Q: What does PBE give for TaCu [P-6m2]?
A: The compression modulus is 166 GPa.

Task: estimate the RPBE result for SrMnCoAs2 [I-4m2] (remark: doubtful).
Answer: electronic DOS in a window of about ±0.2 eV centered on the Fermi energy 0.732 states/eV per atom, near-EF spin polarization -35.03 % and highest spin magnetic moment among all atomic sites 1.900 μ_B

Task: estimate the LDA result for Bi2RuAlO6 [I4/m].
Answer: density 9.603 g/cm³, ⟨dNN⟩ 2.002 angstrom, unit-cell parameter a 5.341 angstrom, c-axis length 7.784 angstrom and mean distance between the ruthenium site and the 6 closest atoms 2.002 angstrom

Q: What does PBE give for WCrO6 [Pm]?
A: The me* is 1.78 m₀.

Q: What does PBEsol give for ZrTaC2 [P4/mmm]?
A: The compression modulus is 289 GPa.

Task: estimate the PET-OMat-S (machine-learned potential) result for C15 CaPt2 [Fd-3m].
Answer: volume 19.1 Å³/atom

Task: estimate the GW (G0W0 from PBE) result for wurtzite cadmium telluride [P63mc].
Answer: theoretical bandgap energy 1.45 eV
In the lab, CdTe (P63mc) shows a band gap of 1.47 eV (film, UV-Vis absorption).

Q: What does PBE+D3 give for BiSbSeTe2 [Cm] ((001) biaxial strain, ε = +4.5%)?
A: The theoretical bandgap energy is 0.33 eV.

Q: What does HSE06 give for HZO (HfZrO4) [P-4m2]?
A: The theoretical bandgap energy is 5.95 eV.

Q: What does PBE give for Sn2ZnTe3 [P-3m1]?
A: The volume is 29.5 Å³/atom.

Task: estimate the r2SCAN result for Fe4CoPt3 [I4/mmm] (+2.4% biaxial strain in the (001) plane).
Answer: net magnetic moment μ 1.95 Bohr magnetons per atom

Task: estimate the PBE+D3(BJ) result for W2Mo2SeS7 [Cm] (+3% biaxial strain in the (100) plane, other dimensions held).
Answer: ⟨dNN⟩ 2.435 angstrom, shortest W–neighbor distance in the first coordination shell 2.419 angstrom and longest center-to-vertex distance in the W coordination polyhedron 2.550 angstrom

Task: estimate the MACE-MPA-0 (machine-learned potential) result for IrCoCuAl [F-43m].
Answer: compression modulus 194 GPa

Task: estimate the PBE result for AlSn [P-6m2] (-1.5% uniaxial strain along [0001]).
Answer: electronic DOS in a window of about ±0.2 eV centered on the Fermi energy 0.393 states/eV per atom and uniaxial stress (tension positive) -1.721 GPa

Task: estimate the SevenNet-l3i5 (machine-learned potential) result for ZnGeCSe [I212121] (biaxially strained by +4.5% in the (100) plane, cell otherwise fixed).
Answer: strain-induced change in total energy 38.03 meV/atom and avg. in-plane stress (+ = tension) 7.125 GPa

Q: What does r²SCAN+rVV10 give for cubic molybdenum hexafluoride (remark: doubtful)?
A: The me* is 7.81 m₀.